DFT results

compound & space group & case & theory & remark & result & experiment \\
\hline
orthorhombic BaPbSn$_2$O$_6$ (barium lead tin oxide) & #38 & - & AM05 & - & mean electron mass 0.37 m_e & - \\
LaAgS & P4/nmm & - & PBEsol & - & energy of formation -0.99 eV/atom & - \\
tetragonal intermetallic LiZrCoPb & #131 & - & PBEsol+DMFT & - & theoretical band gap 0.00 eV & - \\
CdZn4S3Te2 & Imm2 & - & SCAN & doubtful: it includes the strain energy of another functional's geometry & energy of formation -0.68 eV/atom & - \\
trigonal Ti$_3$V$_3$C$_4$ (titanium vanadium carbide) & #156 & - & PBEsol & - & net moment 0.08 μB/atom & - \\
cubic intermetallic Ti$_3$Pb & #221 & - & WC & - & volume 17.9 Å³/atom & - \\
tetragonal HfBa$_2$GeO$_6$ & #123 & - & SevenNet-0 (machine-learned potential) & - & elastic constant C44 106.1 GPa; Poisson's ratio (Hill average) 0.245; longitudinal speed of sound in a polycrystal 6.124 km/s; transverse speed of sound in a polycrystal 3.559 km/s; elastic Debye temperature 491.9 K & - \\
rhombohedral Al$_2$Ga$_3$P$_4$As & #160 & at the lattice parameters of In$_3$Al$_2$P$_4$As & r²SCAN & - & hole mass (harmonic mean over directions) 0.199 m_e & - \\
TiSnTaSe6 & P3m1 & - & rVV10 & - & volume 24.2 Å³/atom & - \\
monoclinic Ge$_2$Si$_7$C$_3$ & #8 & - & PET-MAD-S 1.6 (machine-learned potential) & - & volume 15.0 Å³/atom & - \\
monoclinic H$_8$NC$_3$Cl & #14 & -1.2% [010] uniaxial strain & HSE06 & - & theoretical band gap 7.00 eV & - \\
Lu3O & R-3c & - & PBEsol & - & density of states within about 0.2 eV of the Fermi level 0.884 states/eV per atom & - \\
monoclinic NbAlO$_4$ & - & +1.6% [010] uniaxial strain & r²SCAN & - & longest distance from Al to its first shell of neighbours 1.958 Å; mean transverse strain -0.401 % & - \\
MoAu3 & I4/mmm & - & SevenNet-0 (machine-learned potential) & without LO-TO splitting & top optical phonon 129 cm-1 & - \\
cotunnite-type PbBr2 & Pnma & - & HSE06 & - & theoretical smallest direct gap 4.129 eV & optical gap 3.97 eV (8 K, polarized reflectance) \\
cubic Pd$_3$Ge (palladium germanide) & #225 & - & r²SCAN & - & energy of formation -0.29 eV/atom & - \\